Relaxed structures from a DFT study of interstitial Ru in ZrSiO4 (I41/amd)

They can include metastable forms and reference structures, such as a clean host or a free molecule. Learned potentials proposed many of the starting structures, and made any amorphous part.

A periodic cell (O168RuSi42Zr42, charge +4, atomic moments summing to 1.9 μB), relaxed in r2SCAN:
253
Lattice="-13.2452 0 5.988 -6.6226 -13.2452 0 3.3113 3.3113 14.9701" pbc="T T T"
O -4.533 -8.314 0.338
Si -3.305 -4.948 0.745
O -6.773 -10.355 1.098
O -6.923 -12.85 1.239
O -9.909 -12.81 1.817
O -3.304 -6.169 1.817
O -3.313 -3.73 1.822
Si -6.853 -11.468 2.217
Si -6.623 -4.945 2.256
Zr -3.38 -1.657 2.264
O -1.202 -1.707 2.64
O -7.84 -8.294 2.676
O -5.404 -8.312 2.657
O -5.428 -1.637 2.682
O -12.025 -11.602 3.309
O -7.841 -4.951 3.331
O -5.4 -4.96 3.324
O -7.855 -11.488 3.422
Si -6.615 -8.292 3.744
Zr -3.311 -4.949 3.749
Si -6.65 -1.655 3.748
Zr -9.981 -11.576 3.756
Zr -9.931 -4.974 3.751
O -9.951 -9.506 4.166
O -9.937 -7.061 4.169
O -3.323 -7.048 4.157
O -3.307 -2.857 4.159
O -10.005 -2.847 4.208
O -3.282 -0.424 4.161
O -13.237 -9.523 4.809
O -6.561 -9.544 4.79
O -13.252 -7.09 4.81
O -6.622 -7.078 4.819
O -6.614 -2.871 4.823
O -6.647 -0.434 4.822
O -0.028 -0.364 4.784
Zr -13.211 -11.593 5.224
Si -9.936 -8.285 5.239
Zr -13.243 -5.036 5.208
Zr -6.615 -4.974 5.24
Si -9.905 -1.617 5.24
Si -3.276 -1.644 5.238
Zr -6.698 -11.568 5.367
O -15.345 -11.5 5.562
O -11.165 -11.607 5.671
O -8.741 -11.59 5.698
O -11.162 -4.984 5.669
O -8.716 -4.968 5.667
O -4.525 -4.961 5.662
O -2.087 -4.951 5.654
O -17.856 -11.786 6.106
O -15.343 -8.302 6.305
O -11.155 -8.29 6.313
O -8.707 -8.306 6.3
O -4.545 -8.255 6.319
O -8.716 -1.72 6.338
O -2.048 -1.653 6.296
O -4.498 -1.638 6.302
O -11.201 -1.486 6.312
Zr -13.469 -1.826 6.633
Zr -13.244 -8.297 6.737
Si -9.937 -5.013 6.729
Si -3.303 -4.96 6.735
Zr -6.545 -1.673 6.718
Si -9.96 -11.603 6.764
Si -16.34 -11.484 6.772
Zr -6.624 -8.253 6.75
O -13.267 -10.395 7.161
O -6.635 -10.371 7.183
O -13.253 -6.206 7.15
O -6.628 -6.179 7.16
O -13.21 -3.768 7.165
O -6.609 -3.742 7.161
O -6.654 0.422 7.165
O 0.001 0.446 7.18
Ru -11.604 0.127 7.508
O -9.646 0.384 7.747
O -9.954 -10.382 7.82
O -9.926 -6.211 7.813
O -3.307 -6.18 7.808
O -9.962 -3.775 7.803
O -3.301 -3.739 7.804
O -3.314 0.421 7.82
O -16.416 -10.361 7.883
Si -13.215 -11.607 8.241
Zr -9.937 -8.305 8.23
Zr -3.317 -8.263 8.231
Zr -16.551 -8.216 8.235
Si -13.238 -5.006 8.237
Si -6.618 -4.962 8.238
Zr -3.26 -1.662 8.245
Zr -9.684 -1.837 8.322
Si -0.004 1.658 8.268
O -14.472 -8.279 8.658
O -12.033 -8.293 8.65
O -7.845 -8.278 8.652
O -5.404 -8.268 8.666
O -7.736 -1.697 8.683
O -1.185 -1.657 8.655
O -5.339 -1.648 8.651
O -11.972 -1.446 8.682
O -18.596 -11.762 8.898
O -14.434 -11.608 9.334
O -12.008 -11.601 9.309
O -14.459 -4.962 9.299
O -12.012 -4.981 9.297
O -5.401 -4.973 9.31
O -7.848 -4.944 9.3
O -1.225 1.651 9.322
O 1.216 1.665 9.323
Si -13.248 -8.285 9.727
Si -6.63 -8.275 9.73
Zr -3.306 -4.959 9.723
Si 0.029 -1.651 9.734
Si -13.28 -1.608 9.745
Zr -3.304 1.642 9.746
Zr -16.424 -11.524 9.828
Zr -9.927 -5.035 9.756
Si -6.509 -1.658 9.764
O -9.88 -0.435 10.118
O -16.582 -9.486 10.177
O -9.94 -9.514 10.152
O -9.943 -7.082 10.151
O -3.267 -7.052 10.168
O -9.886 -2.879 10.169
O -3.291 -2.875 10.158
O -3.285 -0.44 10.165
O -13.258 -9.506 10.799
O -6.633 -9.493 10.806
O -13.247 -7.058 10.792
O -6.642 -7.057 10.804
O -6.565 -2.876 10.82
O -13.17 -2.844 10.764
O -6.579 -0.429 10.81
O 0.022 -0.435 10.806
Si -9.956 -8.301 11.223
Si -3.278 -8.273 11.226
Si -16.573 -8.248 11.238
Zr -13.24 -4.973 11.219
Zr -6.612 -4.966 11.233
Si -3.292 -1.659 11.236
Si -9.907 -1.632 11.236
Zr -0.012 1.654 11.232
Zr -6.577 1.657 11.257
O -17.786 -11.596 11.584
O -11.145 -4.966 11.639
O -8.711 -4.983 11.647
O -2.08 -4.947 11.642
O -15.348 -11.567 11.671
O -4.523 -4.959 11.651
O -4.526 1.652 11.655
O -2.094 1.66 11.662
O 2.081 1.679 11.656
O -15.348 -8.266 12.294
O -11.172 -8.285 12.29
O -8.738 -8.283 12.296
O -4.531 -8.26 12.281
O -4.513 -1.654 12.31
O -2.077 -1.662 12.31
O -11.145 -1.622 12.274
O -8.693 -1.633 12.301
Si -16.599 -11.581 12.728
Zr -13.257 -8.272 12.708
Zr -6.683 -8.272 12.695
Si -9.93 -4.963 12.722
Si -3.299 -4.937 12.71
Zr -13.215 -1.667 12.742
Zr -6.6 -1.659 12.744
Zr 0.003 -1.664 12.725
Si -3.312 1.66 12.732
O -13.251 -10.369 13.15
O -6.658 -10.362 13.149
O -13.245 -6.179 13.133
O -13.234 -3.742 13.127
O -6.627 -3.749 13.15
O -6.629 0.442 13.149
O -0.045 0.433 13.142
O -6.615 -6.194 13.152
O -16.608 -10.36 13.788
O -9.957 -10.366 13.798
O -9.939 -6.18 13.794
O -3.291 -6.176 13.771
O -9.927 -3.735 13.783
O -3.299 -3.739 13.806
O -9.969 0.443 13.788
O -3.32 0.442 13.804
Zr -3.456 -8.209 14.123
Zr -9.957 -8.272 14.206
Si -13.24 -4.961 14.208
Si -6.624 -4.968 14.221
Zr -9.911 -1.653 14.227
Zr -3.303 -1.635 14.224
Si -6.644 1.659 14.223
Si -0.102 1.654 14.196
O -14.474 -8.28 14.624
O -12.032 -8.275 14.627
O -7.869 -8.281 14.64
O -5.444 -8.291 14.618
O -12.005 -1.655 14.638
O -1.212 -1.654 14.648
O -7.832 -1.644 14.656
O -5.394 -1.648 14.657
O -14.457 -4.955 15.284
O -12.024 -4.957 15.285
O -7.838 -4.969 15.298
O -5.4 -4.959 15.291
O 1.127 1.621 15.273
O -7.864 1.656 15.296
O -5.433 1.654 15.305
O -1.275 1.669 15.305
Si -13.254 -8.279 15.679
Si -6.664 -8.281 15.711
Zr -9.934 -4.963 15.708
Zr -3.323 -4.9 15.715
Si -6.614 -1.65 15.73
Zr -9.948 1.661 15.719
Zr -3.356 1.661 15.716
O -9.938 -9.501 16.132
O -9.923 -7.056 16.128
O -9.926 -2.873 16.137
O -16.527 -9.494 16.154
O -3.307 -2.858 16.157
O -9.926 -0.425 16.151
O -3.312 -0.42 16.152
O -13.252 -9.492 16.77
O -13.245 -7.064 16.766
O -6.612 -7.069 16.789
O -13.228 -2.872 16.793
O -6.612 -2.869 16.803
O -6.624 -0.432 16.812
Si -9.917 -8.277 17.184
Zr -6.631 -4.957 17.213
Zr -13.247 -4.944 17.194
Si -9.928 -1.657 17.21
Zr -6.645 1.642 17.206
O -11.167 -5 17.642
O -8.718 -4.977 17.634
O -8.715 1.688 17.663
O -4.567 1.656 17.66
O -11.136 -8.279 18.253
O -11.146 -1.675 18.289
O -8.714 -1.662 18.294
O -15.336 -8.288 18.359
Zr -13.178 -8.264 18.581
Si -9.938 -4.995 18.701
Si -9.948 1.678 18.705
O -13.243 -3.771 19.134
O -13.314 -6.241 19.162
O -6.601 2.94 19.178
O -9.976 0.428 19.766
O -9.976 2.876 19.822
Si -13.257 -4.987 20.205
O -12.011 -1.634 20.638

A periodic cell (O168RuSi42Zr42), relaxed in r2SCAN:
253
Lattice="-13.2452 0 5.988 -6.6226 -13.2452 0 3.3113 3.3113 14.9701" pbc="T T T"
O -4.539 -8.283 0.348
Si -3.319 -4.961 0.748
O -7.103 -12.817 1.076
O -6.673 -10.362 1.177
O -9.944 -12.808 1.802
O -3.316 -6.176 1.826
O -3.329 -3.744 1.822
Si -6.628 -4.966 2.247
Zr -3.329 -1.651 2.236
Si -6.505 -11.563 2.301
O -7.854 -8.256 2.677
O -5.413 -8.279 2.707
O -5.41 -1.65 2.669
O -1.244 -1.69 2.668
O -12.012 -11.588 3.313
O -7.792 -11.599 3.345
O -7.849 -4.965 3.317
O -5.409 -4.952 3.32
O -5.427 -11.173 3.543
Zr -9.884 -11.59 3.732
Zr -9.936 -4.983 3.735
Zr -3.322 -4.948 3.748
Si -6.627 -1.647 3.741
Si -6.647 -8.25 3.766
O -9.883 -2.895 4.121
O -9.932 -9.5 4.171
O -9.948 -7.064 4.17
O -3.323 -7.035 4.185
O -3.325 -2.868 4.168
O -3.307 -0.429 4.159
O -13.246 -9.503 4.812
O -13.257 -7.068 4.815
O -6.626 -7.014 4.819
O -6.621 -2.864 4.815
O -6.625 -0.428 4.815
O -0.002 -0.396 4.811
O -6.732 -9.414 4.896
Zr -13.205 -11.584 5.223
Si -9.947 -8.282 5.246
Zr -13.252 -4.991 5.238
Zr -6.626 -4.95 5.246
Si -9.915 -1.717 5.232
Si -3.308 -1.646 5.234
Zr -6.624 -11.523 5.271
O -15.309 -11.5 5.611
O -11.148 -11.591 5.665
O -8.719 -11.578 5.669
O -11.158 -4.974 5.666
O -8.719 -4.969 5.667
O -4.536 -4.955 5.673
O -2.097 -4.951 5.67
O -17.78 -11.625 5.824
O -15.348 -8.281 6.312
O -11.172 -8.291 6.311
O -8.743 -8.251 6.335
O -4.544 -8.267 6.329
O -11.131 -1.896 6.286
O -8.697 -1.682 6.309
O -2.084 -1.653 6.301
O -4.525 -1.642 6.31
Si -9.933 -11.588 6.74
Zr -13.258 -8.284 6.741
Si -9.938 -4.987 6.738
Si -3.316 -4.96 6.744
Zr -13.341 -1.714 6.651
Zr -6.605 -1.647 6.737
Si -16.424 -11.489 6.755
Zr -6.645 -8.25 6.753
O -13.252 -10.369 7.166
O -6.629 -10.351 7.19
O -13.254 -6.203 7.165
O -6.631 -6.168 7.171
O -13.258 -3.777 7.151
O -6.622 -3.733 7.17
O -6.635 0.444 7.165
O -0.007 0.44 7.179
Ru -11.727 0.199 7.341
O -9.939 -10.371 7.814
O -9.951 -6.2 7.815
O -3.319 -6.178 7.821
O -9.908 -3.785 7.836
O -3.315 -3.74 7.814
O -3.309 0.436 7.811
O -9.687 0.456 7.776
O -16.486 -10.327 7.857
Si -13.251 -11.585 8.243
Si -6.628 -11.585 8.243
Zr -9.947 -8.284 8.238
Si -13.256 -4.981 8.234
Si -6.626 -4.952 8.243
Zr -9.876 -1.725 8.235
Zr -3.302 -1.654 8.235
Zr -3.321 -8.272 8.256
Zr -16.567 -8.242 8.262
O -12.043 -1.52 8.628
O -14.473 -8.259 8.664
O -12.036 -8.28 8.665
O -7.853 -8.267 8.669
O -5.407 -8.265 8.675
O -7.82 -1.667 8.664
O -1.219 -1.659 8.655
O -5.389 -1.646 8.661
O -14.459 -11.567 9.331
O -12.024 -11.588 9.306
O -14.472 -4.965 9.31
O -12.032 -4.965 9.303
O -7.846 -4.961 9.316
O -5.406 -4.96 9.314
O -1.225 1.658 9.316
O 1.217 1.658 9.308
Si -13.255 -8.266 9.737
Si -6.631 -8.274 9.737
Zr -9.939 -4.983 9.739
Zr -3.317 -4.966 9.74
Si -6.602 -1.651 9.738
Si -0.001 -1.66 9.729
Si -13.276 -1.605 9.723
Zr -3.316 1.653 9.735
Zr -16.576 -11.549 9.79
O -9.954 -0.423 10.134
O -16.518 -9.468 10.19
O -9.948 -9.502 10.16
O -9.948 -7.062 10.161
O -3.297 -7.061 10.176
O -9.95 -2.865 10.151
O -3.312 -2.877 10.158
O -3.309 -0.438 10.158
O -13.256 -9.483 10.813
O -6.633 -9.496 10.804
O -6.636 -7.055 10.809
O -13.254 -7.044 10.807
O -6.614 -2.871 10.807
O -13.209 -2.846 10.772
O -6.617 -0.429 10.803
O -0.004 -0.442 10.8
Zr -13.245 -11.579 11.227
Si -9.952 -8.283 11.23
Zr -6.629 -4.963 11.233
Zr -13.253 -4.95 11.224
Si -3.314 -1.658 11.231
Si -9.943 -1.635 11.22
Zr -0.014 1.654 11.221
Si -3.298 -8.282 11.253
Si -16.564 -8.249 11.254
O -11.163 -4.962 11.649
O 2.077 1.636 11.626
O -4.542 1.653 11.65
O -17.766 -11.613 11.711
O -15.338 -11.581 11.663
O -8.727 -4.963 11.65
O -4.538 -4.969 11.66
O -2.101 -4.97 11.657
O -2.106 1.655 11.653
O -11.17 -8.276 12.302
O -8.733 -8.28 12.301
O -4.537 -8.275 12.303
O -15.346 -8.246 12.326
O -4.535 -1.658 12.3
O -2.096 -1.663 12.304
O -11.154 -1.636 12.301
O -8.717 -1.643 12.285
Zr -13.256 -8.266 12.732
Zr -6.648 -8.269 12.714
Si -9.945 -4.965 12.724
Si -3.319 -4.974 12.734
Zr -6.626 -1.652 12.722
Zr -0.008 -1.664 12.722
Zr -13.241 -1.632 12.717
Si -3.326 1.652 12.725
Si -9.918 1.655 12.758
O -6.647 -10.371 13.143
O -6.653 -6.173 13.139
O -13.249 -3.734 13.141
O -6.634 -3.742 13.149
O -0.042 0.43 13.13
O -13.254 -10.363 13.153
O -13.253 -6.174 13.15
O -6.632 0.44 13.15
O -16.546 -10.364 13.818
O -9.958 -10.372 13.793
O -9.95 -6.185 13.795
O -3.322 -6.194 13.805
O -3.314 -3.753 13.804
O -9.942 -3.745 13.793
O -9.904 0.434 13.824
O -3.329 0.431 13.794
Zr -9.949 -8.28 14.221
Zr -3.404 -8.29 14.248
Si -13.253 -4.953 14.219
Si -6.636 -4.963 14.222
Zr -9.937 -1.659 14.223
Zr -3.317 -1.663 14.226
Si -0.057 1.647 14.203
Si -6.632 1.659 14.221
O -5.478 -8.208 14.586
O -12.026 -1.659 14.646
O -7.848 -1.667 14.639
O -5.409 -1.663 14.642
O -1.226 -1.656 14.646
O -14.472 -8.278 14.659
O -12.035 -8.276 14.653
O -7.878 -8.275 14.651
O -14.471 -4.96 15.296
O -12.035 -4.961 15.294
O -7.855 -4.968 15.295
O -5.417 -4.964 15.293
O 1.145 1.603 15.28
O -7.846 1.66 15.299
O -5.415 1.656 15.296
O -1.266 1.657 15.282
Si -13.251 -8.282 15.724
Si -6.648 -8.269 15.712
Zr -9.945 -4.971 15.717
Zr -3.325 -4.984 15.731
Si -6.629 -1.665 15.711
Zr -9.94 1.651 15.724
Zr -3.33 1.655 15.718
O -9.937 -9.499 16.138
O -9.938 -7.058 16.143
O -9.937 -2.884 16.14
O -3.311 -2.876 16.148
O -9.939 -0.447 16.147
O -3.324 -0.435 16.143
O -16.547 -9.5 16.166
O -13.247 -9.501 16.803
O -13.249 -7.066 16.802
O -6.619 -7.059 16.793
O -13.253 -2.881 16.791
O -6.63 -2.88 16.789
O -6.634 -0.444 16.776
Si -9.922 -8.281 17.211
Zr -13.259 -4.969 17.219
Zr -6.63 -4.971 17.217
Si -9.94 -1.668 17.216
Zr -6.627 1.638 17.209
O -11.169 -4.98 17.646
O -8.724 -4.968 17.639
O -8.717 1.624 17.634
O -4.538 1.669 17.642
O -15.331 -8.292 18.33
O -11.149 -8.29 18.273
O -11.164 -1.682 18.284
O -8.72 -1.668 18.289
Zr -13.235 -8.297 18.694
Si -9.943 -4.973 18.711
Si -9.952 1.63 18.683
O -13.261 -3.763 19.138
O -13.291 -6.211 19.16
O -6.647 2.864 19.18
O -9.985 0.401 19.743
O -9.969 2.852 19.735
Si -13.265 -4.976 20.22
O -12.036 -1.66 20.631

A periodic cell (O168RuSi42Zr42, charge -2), relaxed in r2SCAN with forces of up to 0.11 eV/Å left:
253
Lattice="-13.2452 0 5.988 -6.6226 -13.2452 0 3.3113 3.3113 14.9701" pbc="T T T"
O -4.524 -8.268 0.297
Si -3.314 -4.968 0.752
O -6.977 -12.823 1.109
O -6.649 -10.344 1.193
O -9.921 -12.809 1.809
O -3.315 -6.185 1.824
O -3.315 -3.748 1.825
Si -6.621 -4.966 2.244
Zr -3.313 -1.65 2.242
Si -6.423 -11.54 2.328
O -5.407 -8.265 2.699
O -7.846 -8.241 2.675
O -5.405 -1.65 2.67
O -1.238 -1.68 2.681
O -11.996 -11.589 3.315
O -7.77 -11.62 3.34
O -7.842 -4.958 3.316
O -5.403 -4.949 3.317
O -5.469 -10.997 3.602
Zr -9.879 -11.591 3.736
Zr -9.929 -4.962 3.741
Zr -3.316 -4.974 3.739
Si -6.622 -1.645 3.743
Si -6.64 -8.246 3.762
O -9.9 -2.873 4.141
O -9.914 -9.493 4.174
O -9.938 -7.053 4.177
O -3.314 -7.052 4.18
O -3.317 -2.88 4.171
O -3.312 -0.438 4.162
O -13.264 -9.498 4.805
O -13.242 -7.061 4.811
O -6.607 -7.002 4.811
O -6.619 -2.866 4.812
O -6.624 -0.431 4.819
O 0.044 -0.429 4.803
O -6.794 -9.381 4.917
Zr -13.304 -11.59 5.246
Si -9.942 -8.275 5.247
Zr -13.25 -4.984 5.243
Zr -6.619 -4.945 5.242
Si -9.922 -1.666 5.234
Si -3.314 -1.655 5.236
Zr -6.633 -11.518 5.261
O -15.413 -11.622 5.643
O -11.187 -11.59 5.667
O -8.743 -11.585 5.668
O -11.151 -4.963 5.67
O -8.713 -4.973 5.665
O -4.53 -4.96 5.668
O -2.09 -4.97 5.668
O -11.172 -8.294 6.307
O -4.536 -8.295 6.302
O -15.33 -8.247 6.31
O -8.748 -8.233 6.349
O -11.142 -1.825 6.296
O -8.696 -1.679 6.301
O -4.53 -1.655 6.311
O -2.094 -1.647 6.309
Si -9.969 -11.591 6.732
Si -16.759 -11.541 6.655
Zr -13.255 -8.29 6.737
Si -9.93 -4.983 6.741
Si -3.311 -4.968 6.739
Zr -13.302 -1.703 6.694
Zr -6.622 -1.64 6.742
Zr -6.644 -8.248 6.751
O -13.287 -3.795 7.137
O -13.28 -10.371 7.156
O -6.641 -10.352 7.189
O -13.235 -6.209 7.17
O -6.623 -6.166 7.167
O -6.613 -3.735 7.167
O -6.638 0.436 7.176
O -0.028 0.432 7.183
Ru -11.592 0.187 7.486
O -9.948 -10.372 7.811
O -16.533 -10.345 7.79
O -9.952 -6.205 7.811
O -3.316 -6.188 7.81
O -9.888 -3.794 7.839
O -3.306 -3.748 7.809
O -3.323 0.436 7.81
O -9.584 0.422 7.873
Si -13.28 -11.582 8.242
Si -6.639 -11.588 8.24
Zr -16.561 -8.307 8.239
Zr -9.944 -8.287 8.24
Zr -3.317 -8.29 8.225
Si -13.25 -4.984 8.235
Si -6.617 -4.951 8.241
Zr -3.301 -1.654 8.23
Zr -9.879 -1.703 8.278
O -14.461 -8.264 8.658
O -12.027 -8.289 8.665
O -7.85 -8.263 8.674
O -5.406 -8.266 8.658
O -12.037 -1.824 8.676
O -7.795 -1.691 8.668
O -5.372 -1.653 8.668
O -1.218 -1.651 8.655
O -12.033 -11.583 9.292
O -14.466 -4.975 9.312
O -12.028 -4.963 9.307
O -7.831 -4.971 9.318
O -5.394 -4.956 9.307
O -1.233 1.661 9.316
O 1.21 1.651 9.304
O -14.455 -11.538 9.351
Zr -16.647 -11.616 9.655
Si -13.248 -8.273 9.733
Si -6.621 -8.272 9.736
Zr -9.929 -4.983 9.735
Zr -3.303 -4.978 9.738
Si -13.258 -1.665 9.735
Si -6.587 -1.661 9.742
Si 0.001 -1.643 9.726
Zr -3.332 1.653 9.731
O -16.497 -9.494 10.154
O -9.931 -9.504 10.162
O -9.933 -7.066 10.162
O -3.316 -7.072 10.15
O -9.898 -2.908 10.193
O -3.296 -2.88 10.158
O -9.954 -0.467 10.179
O -3.307 -0.439 10.156
O -13.238 -9.48 10.818
O -6.623 -9.497 10.798
O -13.243 -7.05 10.804
O -6.61 -7.052 10.806
O -13.281 -2.872 10.829
O -6.598 -2.877 10.816
O -6.608 -0.439 10.809
O -0.002 -0.423 10.796
Zr -13.278 -11.581 11.218
Si -16.55 -8.287 11.225
Si -9.924 -8.285 11.235
Si -3.318 -8.303 11.221
Zr -13.248 -4.958 11.233
Zr -6.617 -4.967 11.236
Si -9.93 -1.674 11.249
Si -3.306 -1.659 11.228
Zr -0.015 1.667 11.224
O -4.524 -4.96 11.642
O -4.544 1.652 11.647
O 2.08 1.653 11.639
O -17.797 -11.665 11.708
O -15.338 -11.617 11.661
O -11.154 -4.97 11.658
O -8.71 -4.982 11.658
O -2.084 -4.988 11.663
O -2.106 1.654 11.655
O -15.337 -8.267 12.311
O -11.147 -8.277 12.301
O -8.706 -8.281 12.306
O -4.532 -8.302 12.288
O -11.147 -1.687 12.322
O -8.706 -1.66 12.315
O -4.526 -1.659 12.299
O -2.089 -1.649 12.3
Zr -13.241 -8.275 12.725
Zr -6.591 -8.267 12.738
Si -9.931 -4.974 12.725
Si -3.314 -4.977 12.73
Zr -13.242 -1.637 12.717
Zr -6.614 -1.649 12.73
Zr -0.003 -1.642 12.722
Si -9.931 1.627 12.724
Si -3.329 1.651 12.723
O -6.641 -10.369 13.148
O -13.245 -6.18 13.15
O -6.625 -6.168 13.144
O -0.026 0.442 13.138
O -13.251 -10.365 13.152
O -13.246 -3.74 13.152
O -6.619 -3.738 13.154
O -6.626 0.433 13.156
O -16.554 -10.385 13.789
O -9.949 -10.372 13.794
O -9.934 -6.191 13.799
O -3.37 -6.182 13.802
O -9.921 -3.755 13.797
O -3.305 -3.74 13.785
O -9.911 0.421 13.82
O -3.326 0.432 13.796
Zr -9.919 -8.281 14.224
Si -13.243 -4.959 14.221
Si -6.615 -4.958 14.226
Zr -9.927 -1.664 14.234
Zr -3.307 -1.664 14.226
Si -6.627 1.658 14.22
Si -0.038 1.655 14.215
Zr -3.224 -8.304 14.297
O -14.465 -8.279 14.642
O -12.02 -8.272 14.635
O -5.416 -8.227 14.603
O -5.399 -1.654 14.649
O -7.838 -8.27 14.663
O -7.836 -1.659 14.652
O -12.02 -1.649 14.65
O -1.223 -1.636 14.651
O -14.465 -4.961 15.29
O -12.016 -4.955 15.283
O -7.836 -4.968 15.296
O -5.404 -4.944 15.303
O 1.17 1.62 15.287
O -7.844 1.661 15.292
O -5.407 1.656 15.292
O -1.253 1.66 15.287
Si -13.239 -8.276 15.708
Si -6.591 -8.269 15.714
Zr -9.92 -4.969 15.716
Zr -3.303 -4.995 15.716
Si -6.617 -1.652 15.723
Zr -9.939 1.648 15.707
Zr -3.325 1.657 15.72
O -16.583 -9.509 16.113
O -9.927 -9.495 16.14
O -9.923 -7.056 16.144
O -9.915 -2.875 16.14
O -3.305 -2.87 16.141
O -3.317 -0.431 16.145
O -9.938 -0.443 16.151
O -13.224 -9.502 16.766
O -6.588 -7.055 16.798
O -13.233 -7.042 16.761
O -13.246 -2.859 16.786
O -6.619 -2.869 16.798
O -6.622 -0.429 16.787
Si -9.902 -8.277 17.22
Zr -6.609 -4.967 17.221
Zr -13.224 -4.94 17.204
Si -9.93 -1.662 17.22
Zr -6.628 1.674 17.218
O -8.695 -4.975 17.647
O -11.118 -4.919 17.604
O -8.722 1.627 17.62
O -4.532 1.671 17.642
O -15.32 -8.348 18.226
O -11.129 -8.274 18.283
O -11.156 -1.672 18.282
O -8.71 -1.66 18.291
Zr -13.239 -8.209 18.689
Si -9.925 -4.967 18.706
Si -9.94 1.638 18.692
O -13.07 -6.074 19.036
O -13.263 -3.698 19.143
O -6.669 2.882 19.149
O -9.971 0.404 19.749
O -9.915 2.846 19.762
Si -13.225 -4.94 20.194
O -14.401 -7.689 20.348
O -12.033 -1.66 20.63
